First-principles data

MgTaNi<sub>2</sub> [No. 123]
functional: r2SCAN
computed energy gap: 0.00 eV

rock-salt neodymium(III) nitride
functional: r2SCAN
electron effective mass for density of states calculations: 0.37 mₑ
N<sub>c</sub> at 300 K: 5.6e+18 per cm³
hole mass: 0.43 mₑ
hole DOS effective mass: 1.3 mₑ
effective density of states in the valence band at 300 K: 3.6e+19 per cm³
VB1–VB2 splitting: 0.00 eV

TaNi9Ge2 [P4/mmm]
functional: r2SCAN
Bader partial charge averaged over Ta sites: 1.37 e
Bader partial charge averaged over Ni sites: -0.19 e
Bader partial charge averaged over Ge sites: 0.17 e

Rb<sub>2</sub>CaCd<sub>2</sub>S<sub>4</sub> [No. 12]
functional: r2SCAN+rVV10 shifted to the HSE06 gap
RI at 589 nm (along c): 2.15
index of refraction for b-polarized light (589 nm): 2.19
refractive index n at 589 nm for polarisation normal to (100): 2.22

RuIr [No. 59]
functional: r2SCAN
ω<sub>p</sub>: 8.22 eV
root mean square (RMS) electron velocity on the Fermi surface: 6.53 ×10⁵ m/s
electrical resistivity times electron MFP: 5.03 ×10⁻¹⁶ Ω m²
minimum unscreened plasma frequency: 7.90 eV
maximum plasma frequency: 8.40 eV
figure of merit ρλ along the optimal transport axis: 4.50 ×10⁻¹⁶ Ω m²

CsBiCuF<sub>6</sub> [No. 1]
functional: r2SCAN+U
cell volume per atom: 19.5 Å³/atom

Cs<sub>2</sub>BaCd<sub>2</sub>O<sub>4</sub> [No. 12]
functional: r2SCAN
electron effective mass for density of states calculations: 0.45 mₑ
N<sub>c</sub> at 300 K: 7.5e+18 per cm³
energy of the next conduction band above the lowest one: 1.96 eV
hole mass: 3.3 mₑ
hole DOS effective mass: 7.6 mₑ
effective density of states in the valence band at 300 K: 5.3e+20 per cm³

inverse spinel magnesium ferrite [No. 74]
functional: r2SCAN+U shifted to the HSE06 gap
lowest photon energy with direct absorption coefficient α<sub>dir</sub> ≥ 1 μm⁻¹: 3.30 eV
computed absorption onset relative to the band gap: 0.58 eV
lowest photon energy with direct absorption coefficient α<sub>dir</sub> ≥ 10 μm⁻¹: 3.88 eV
coefficient of direct absorption for 589 nm light: 0.00 per μm
ideal PCE at 0.5 μm absorber thickness (direct transitions only): 1.9 %

Ca<sub>4</sub>SnS<sub>5</sub> [No. 79]
functional: r2SCAN
elastic constant C<sub>11</sub>: 124 GPa
elastic constant C<sub>12</sub>: 32.4 GPa
elastic constant C<sub>13</sub>: 21.1 GPa
elastic constant C<sub>33</sub>: 128 GPa
elastic constant C<sub>44</sub>: 28.7 GPa
elastic constant C<sub>66</sub>: 38.7 GPa

Y<sub>6</sub>AgAl<sub>5</sub> [No. 65]
functional: r2SCAN
ω<sub>p</sub>: 2.79 eV
root mean square (RMS) electron velocity on the Fermi surface: 3.96 ×10⁵ m/s
electrical resistivity times electron MFP: 26.4 ×10⁻¹⁶ Ω m²
minimum unscreened plasma frequency: 2.71 eV
maximum plasma frequency: 2.86 eV
figure of merit ρλ along the optimal transport axis: 24.9 ×10⁻¹⁶ Ω m²

Ba2(O2)F2 [C2/m]
functional: r2SCAN + spin-orbit coupling
spin splitting ΔE<sub>VB</sub>: 0.00 meV
VB spin-splitting coefficient α: 0.00 eV Å
spin splitting Δ<sub>CB</sub>: 0.00 meV
spin-splitting parameter α of the conduction band: 0.00 eV Å

Rb<sub>2</sub>CoSe<sub>2</sub> [No. 72]
functional: r2SCAN+rVV10
elastic constant C<sub>11</sub>: 39.1 GPa
elastic constant C<sub>12</sub>: 16.7 GPa
elastic constant C<sub>13</sub>: 15.3 GPa
elastic constant C<sub>22</sub>: 47.4 GPa
elastic constant C<sub>23</sub>: 9.6 GPa
elastic constant C<sub>33</sub>: 55.8 GPa

K<sub>4</sub>Pa<sub>3</sub>TaN<sub>8</sub> [No. 166]
functional: r2SCAN + spin-orbit coupling
spin splitting ΔE<sub>VB</sub>: 0.00 meV
VB spin-splitting coefficient α: 0.00 eV Å
spin splitting Δ<sub>CB</sub>: 0.00 meV
spin-splitting parameter α of the conduction band: 0.00 eV Å

green phase Er-211
functional: r2SCAN
cell volume per atom: 13.3 Å³/atom
expt.: volume = 13.40 Å³/atom (diffraction)

YW<sub>3</sub>B<sub>4</sub> [No. 25]
functional: r2SCAN
Fermi-level DOS including spin-orbit effects: 0.32 per eV per atom
cohesion energy calculated with SO coupling: 6.83 eV/atom

BaGdCuSe<sub>2</sub>S [No. 63]
functional: r2SCAN+rVV10
Gd quadrupolar coupling constant C<sub>Q</sub> (absolute value): 112 MHz
highest-frequency Gd NQR line: 59.8 MHz
V<sub>zz</sub>(Cu): -0.53 ×10²¹ V/m²
asymmetry parameter of the electric field gradient at Cu: 0.50
Cu quadrupolar coupling constant C<sub>Q</sub> (absolute value): 2.84 MHz
highest-frequency Cu NQR line: 1.48 MHz